[r2SCAN+U] calcite-type VBO3 (R-3c): cell volume per atom = 9.0 Å3/atom [experiment: volume = 8.64 Å³/atom (diffraction)]